Calculated properties

| crystal | symmetry | case | functional | remark | result | experiment |
|---|---|---|---|---|---|---|
| Ca₂RuNbO₆ (calcium ruthenium niobium oxide) | P4/mmm, #123 | - | MACE-MPA-0 (machine-learned potential) | - | lowest optical phonon at the zone centre (negative if imaginary) -120.9 cm⁻¹ | - |
| Ge₅SiN₈ | Pm, #6 | uniaxial strain ε = -0.5% along [010] | DFT (LDA) | doubtful | hole mass (harmonic mean over directions) 5.896 m_e | - |
| Ti-Au-Cu compound TiAuCu₂ | P4/mmm, #123 | -1% (001) biaxial strain | DFT-PBEsol | - | magnetic moment 0.13 μB per atom | - |
| SrPd₂AsSb | I4mm, #107 | - | DFT (r2SCAN) | - | density of states within about 0.2 eV of the Fermi level 0.380 states/eV per atom | - |
| La₄V₆O₁₉ (lanthanum vanadium oxide) | C2, #5 | - | PBE+U | - | lattice constant a 12.59 Å; lattice constant b 8.999 Å; lattice constant c 8.903 Å; β of the conventional cell 134.8 ° | - |
| defect chalcopyrite ZnGa₂Se₄ | - | -2% (001) biaxial strain | DFT (r2SCAN) | - | volume 23.6 Å³ per atom | - |
| K₂PbSnH₆ (potassium lead tin hydride) | P4/mmm, #123 | - | DFT (r2SCAN) | - | density of states within about 0.2 eV of the Fermi level 0.088 states/eV per atom | - |
| Co-Al compound Co₂Al | P3̄m1, #164 | - | DFT (r2SCAN) | - | magnetic moment 0.96 μB per atom | - |
| WMoS2Se2 | Cm | -0.8% uniaxial strain along [010] | PBE+D3(BJ) | - | energy relative to the unstrained cell 0.814 meV/atom; uniaxial stress, positive in tension -1.673 GPa | - |
| Lu-V-In compound LuVIn | Fmm2, #42 | - | DFT-PBE | - | magnetic moment 0.00 μB per atom | - |
| TaVS5 | P2/m | - | DFT-PBEsol | - | density of states within about 0.4 eV of the Fermi level 0.479 states/eV per atom | - |
| Zn6Te5Se | P31m | - | DFT (r2SCAN) | - | density 5.568 g/cm³; mean distance to the nearest neighbour 2.569 Å; lattice constant a 7.378 Å; lattice constant c 7.017 Å; mean distance from the Se site to its 4 nearest neighbours 2.482 Å | - |
| K₃ClI₂ | P3̄m1, #164 | +2.4% (112̄0) biaxial strain | DFT-PBEsol | without LO-TO splitting | highest zone-center phonon 148 cm⁻¹ | - |
| TaNbO₅ (tantalum niobium oxide) | P2₁/m, #11 | - | HSE06@PBE | - | calculated band gap 4.13 eV | - |
| Sb₄P₃Cl₃ | Cm, #8 | - | MACE-MPA-0 (machine-learned potential) | without LO-TO splitting | highest zone-center phonon 351 cm⁻¹ | - |
| cubic NaBH₄ | F4̄3m, #216 | - | GW (G0W0@PBEsol) | - | calculated smallest direct gap 9.637 eV | - |
| MnCrB₇C | Pm, #6 | - | DFT-PBEsol | - | density of states within about 0.2 eV of the Fermi level 0.288 states/eV per atom; spin polarisation near the Fermi level 1.94 %; largest spin moment on one atom 0.460 μB | - |
| CdZn4SSe4 | Imm2 | - | DFT-PBEsol | - | volume 22.8 Å³ per atom | - |
| Sc2GaAlO6 | P-6m2 | - | MACE-MPA-0 (machine-learned potential) | - | shear modulus (Hill average) 88.96 GPa; Young's modulus (Hill average) 228.4 GPa; elastic constant C11 290.6 GPa; elastic constant C12 135.5 GPa; elastic constant C13 125.6 GPa; elastic constant C33 241.0 GPa | - |
| GeSb2S4 | R3m | - | DFT (r2SCAN) | doubtful: it includes the strain energy of another functional's geometry | formation energy -0.19 eV per atom | - |
| PdPtSe2S2 | - | sheet, +2.25% uniaxial strain along a shortest lattice vector, other dimensions held | PET-OMAD-S+D3(BJ) (machine-learned potential) | - | energy relative to the unstrained cell 4.651 meV/atom; uniaxial stress, positive in tension 1.285 N/m | - |
| Tb-Mn-Bi compound Tb₃MnBi₅ | P6₃/mcm, #193 | - | DFT-PBE | - | formation energy -0.46 eV per atom | - |
| TaWSe4 | P-6m2 | +3% biaxial strain in the (0001) plane | rev-vdW-DF2 | - | strain normal to the (0001) plane -1.053 % | - |
| anatase TiO₂ | I4₁/amd, #141 | - | DFT (r2SCAN) | - | volume 11.5 Å³ per atom | volume = 11.36 Å³/atom (diffraction) |